Task: estimate the PBE+D3 result for BiSbTe3 [No. 160].
Answer: V/N 34.2 Å³ per atom

Q: What does GFN1-xTB (tight binding) give for ZrSi2N4 [No. 11]?
A: The V/N is 12.8 Å³ per atom.

Task: estimate the DFT (PBE) result for anatase-type ZrO2.
Answer: V/N 14.5 Å³ per atom
In the lab, ZrO2 (P21/c) shows a volume of 11.74 Å³/atom (diffraction).

Task: estimate the DFT (PBEsol) result for orthorhombic RuB2.
Answer: V/N 8.8 Å³ per atom
In the lab, it shows a volume of 8.97 Å³/atom (diffraction).

Q: What does DFT (PBEsol) give for Sc2AsPO8 [No. 119]?
A: The V/N is 11.1 Å³ per atom.

Task: estimate the PBE+D3 result for cubic BaSnO3 [Pm-3m].
Answer: V/N 14.8 Å³ per atom
In experiments on it, the volume is 13.87 Å³/atom (diffraction).

Q: What does PBE+D3(BJ) give for YMoSe3 [No. 156]?
A: The V/N is 25.6 Å³ per atom.

Task: estimate the SevenNet-0 (machine-learned potential) result for CuO [No. 131].
Answer: V/N 11.1 Å³ per atom
Experimentally, CuO (C2/c) has a volume of 10.13 Å³/atom (diffraction).

Task: estimate the DFT (PBE) result for CsCl-type YCu.
Answer: V/N 21.1 Å³ per atom

Task: estimate the SevenNet-l3i5 (machine-learned potential) result for W2MoGe2Si4 [No. 44].
Answer: V/N 14.3 Å³ per atom

Task: estimate the PET-OMat-S (machine-learned potential) result for Ba2Ca5 [No. 12].
Answer: V/N 47.7 Å³ per atom

Task: estimate the PET-OMat-S+D3(BJ) (machine-learned potential) result for In3GaSeS3 [No. 6].
Answer: V/N 25.7 Å³ per atom

Q: What does MACE-MPA-0 (machine-learned potential) give for In2Ga2SbP3 [No. 35]?
A: The V/N is 25.8 Å³ per atom.

Q: What does PET-MAD-S 1.6 (machine-learned potential) give for YSc2In2N5 [No. 44]?
A: The V/N is 12.5 Å³ per atom.

Q: What does DFT-LDA give for CaWO4 [No. 88]?
A: The V/N is 12.2 Å³ per atom.
As measured, it has a volume of 13.04 Å³/atom (298 K, diffraction).

Q: What does PBE+D3 give for vulcanite (CuTe)?
A: The V/N is 22.8 Å³ per atom.
Measurements on it find a volume of 22.45 Å³/atom (diffraction).